crystal & space group & case & method & remark & result & measured \\
\hline
D022 NbPd₃ & I4/mmm & +2.4% shear strain between [001] and [110] & r2SCAN & - & computed bandgap 0.00 eV & - \\
AlBP₂ & P3m1 & - & PBEsol & doubtful: the gap is so narrow that the bands may be inverted & hole effective mass (harmonic mean over directions) 0.408 m_0 & - \\
TiTa₃Al₂C₂ & P3m1 & - & SevenNet-l3i5 (machine-learned potential) & - & average volume per atom 14.4 Å^3/atom & - \\
IrCuAl & P3m1 & - & r2SCAN & - & average volume per atom 13.5 Å^3/atom & - \\
TaNbMo₂ & Cmm2 & - & LDA & - & density of states within about 0.2 eV of the Fermi energy 0.651 states/eV per atom; mean carrier speed at the Fermi energy 6.230 10⁵ m/s & - \\
corundum-type gallium oxide & - & at 6 GPa & PBE & - & average volume per atom 10.0 Å^3/atom & Ga2O3 (C2/m) at ambient pressure: volume 10.44 Å³/atom (273 K, diffraction) \\
A15 Ta₃Au & - & - & PET-OMAD-S (machine-learned potential) & - & average volume per atom 17.3 Å^3/atom & volume 17.78 Å³/atom (diffraction) \\
fluoroperovskite cesium calcium fluoride & - & - & LDA & - & computed minimum direct energy gap 6.930 eV & - \\
TaVC₂ & P3m1 & on the lattice of TaSiC2 & PBE & - & density of states within about 0.2 eV of the Fermi energy 0.807 states/eV per atom; mean carrier speed at the Fermi energy 3.105 10⁵ m/s & - \\
TaW₃ & Cmmm & - & EAM (force field) & - & average volume per atom 16.3 Å^3/atom & - \\
2H-silicon carbide & P6₃mc & +1% biaxial strain in the (0001) plane & PBEsol & - & computed minimum direct energy gap 3.728 eV & unstrained SiC (3C, F-43m): smallest direct gap 6.0 eV (298 K) \\
SrPd2P2 & I4/mmm & - & MS2 & doubtful: it includes the strain energy of another functional's geometry & formation energy from the elements -0.75 eV atom⁻¹ & - \\